We ran DFT-PBE on Mn3Cr3O8 (R-3m) (remark: not the ground state) and found that its density is 4.809 g/cm³, its mean distance to the nearest neighbour is 2.021 Å, its lattice constant a is 6.020 Å, its lattice constant c is 14.81 Å and its mean distance from the Cr site to its 6 nearest neighbours is 2.018 Å. When ZrVO$_4$ (Pmc2$_1$) is calculated with DFT-PBEsol, the density is 3.275 g/cm³, the mean distance to the nearest neighbour is 1.866 Å, the lattice constant a is 3.845 Å, the lattice constant b is 9.224 Å, the lattice constant c is 5.895 Å and the mean distance from the Zr site to its 5 nearest neighbours is 2.021 Å. When TlGa2AlP4 (Pm) is calculated with DFT-PBE, the density is 4.562 g/cm³, the mean distance to the nearest neighbour is 2.407 Å, the lattice constant a is 6.556 Å, the lattice constant b is 3.973 Å, the lattice constant c is 6.913 Å and the β of the conventional cell is 90.09 °. We ran DFT-PBEsol on In (indium metal) (R$\bar{3}$m) and found that its density is 7.430 g/cm³, its mean distance to the nearest neighbour is 3.142 Å, its lattice constant a is 3.515 Å, its lattice constant c is 7.196 Å and its mean distance from the In site to its 3 nearest neighbours is 3.142 Å. Experimentally, In (distorted fcc, I4/mmm) has a density of 7.3 g/cm³. We ran DFT-PBEsol on Ca$_2$TiSnO$_6$ (I4/m) and found that its density is 4.814 g/cm³, its mean distance to the nearest neighbour is 2.051 Å, its lattice constant a is 5.459 Å, its lattice constant c is 7.935 Å and its mean distance from the Ca site to its 12 nearest neighbours is 2.772 Å. When HoAs (holmium monoarsenide) (Fm$\bar{3}$m) (biaxially strained by -1.5% in the (110) plane) is calculated with DFT-PBEsol (remark: not the ground state), the density is 8.661 g/cm³, the mean distance to the nearest neighbour is 2.820 Å, the shortest distance from Ho to its first shell of neighbours is 2.820 Å, the longest distance from Ho to its first shell of neighbours is 2.856 Å and the strain normal to the (110) plane is 1.014 %. We ran DFT-PBEsol on TiFe (Pm$\bar{3}$m) (biaxially strained by +2.4% in the (001) plane) and found that its density is 6.692 g/cm³, its mean distance to the nearest neighbour is 2.557 Å, its shortest distance from Fe to its first shell of neighbours is 2.557 Å, its longest distance from Fe to its first shell of neighbours is 2.557 Å and its strain normal to the (001) plane is -1.078 %. When unstrained TiFe (Pm-3m) is measured, the density is 6.5 g/cm³ (298 K, as-cast). We ran DFT-PBEsol on lonsdaleite (C) (P63/mmc) and found that its density is 3.546 g/cm³, its mean distance to the nearest neighbour is 1.534 Å, its lattice constant a is 2.499 Å, its lattice constant c is 4.161 Å and its mean distance from the C site to its 4 nearest neighbours is 1.540 Å. Experimentally, it has a = 2.518, c = 4.178 Å (polycrystal, XRD). Experimentally, C (fcc) has a density of 3.515 g/cm³.